Simulation summary

## trigonal dichromium carbide (space group P-3m1, trigonal)
r2SCAN meta-GGA results
3d orbital population per Cr atom (occupied states): 5.0
occupied Cr 3d band center relative to the Fermi level: -2.51 eV
2p orbital population per C atom (occupied states): 3.2
occupied C 2p band center relative to the Fermi level: -5.02 eV

## Cs3Ta2S11 (space group P21/c)
r²SCAN+rVV10 results
average volume per atom: 29.0 A^3/atom
experimental value: volume 29.27 Å³/atom (293 K, diffraction)

## rhombohedral SnZn16Sc2 (space group R3m, rhombohedral)
r2SCAN meta-GGA results
optical absorption per unit volume of a small spherical particle in water between 400 and 700 nm: 7.7 μm²/μm³
optical absorption per unit volume of a small spherical particle in water between 700 and 1350 nm: 3.7 μm²/μm³

## tetragonal CoV7 (space group I4/mmm, tetragonal)
r2SCAN meta-GGA results
3d orbital population per V atom (occupied states): 4.0
occupied V 3d band center relative to the Fermi level: -1.50 eV
3d orbital population per Co atom (occupied states): 7.8
occupied Co 3d band center relative to the Fermi level: -2.44 eV

## Au8In2Ga (space group Immm)
r2SCAN meta-GGA results
plasma frequency ω_p: 6.69 eV
rms electron group velocity at E_F: 10.8 ×10⁵ m/s
interconnect figure of merit ρλ: 12.5 ×10⁻¹⁶ Ω m²
plasma frequency along the direction where it is lowest: 5.69 eV
ħω_p (max): 7.43 eV
resistivity–mean free path product along the best axis: 10.2 ×10⁻¹⁶ Ω m²

## monoclinic PtNiSr2O6 (space group C2/m, monoclinic)
HSE06 hybrid DFT results
theoretical electronic band gap: 0.60 eV

## monoclinic UPb2Li3S6 (space group C2/m, monoclinic)
r2SCAN meta-GGA results
largest magnetic moment from the spin density integrated over an atomic sphere: 1.21 Bohr magnetons

## tetragonal Au2Cu2Ti3 (space group I4/mmm, tetragonal)
r2SCAN meta-GGA results
logarithmic derivative of the magnetic moment with respect to volume: 1.13
B: 156 GPa

## rhombohedral Ni7Yb2 (space group R-3m, rhombohedral)
r2SCAN meta-GGA results
ρλ along the worst axis: 16.4 ×10⁻¹⁶ Ω m²
transport spin polarization P_t: 53 %

## monoclinic Mn3P4 (space group C2/m, monoclinic)
r2SCAN meta-GGA results
ρλ along the worst axis: 37.8 ×10⁻¹⁶ Ω m²

## Ba4LaNb3O12 (space group Fmm2)
r2SCAN meta-GGA results
E_f: -3.13 eV/atom

## monoclinic IrNi (space group C2/m, monoclinic)
r2SCAN meta-GGA results
mean net atomic charge of Ni from Bader analysis: 0.23 e
mean net atomic charge of Ir from Bader analysis: -0.23 e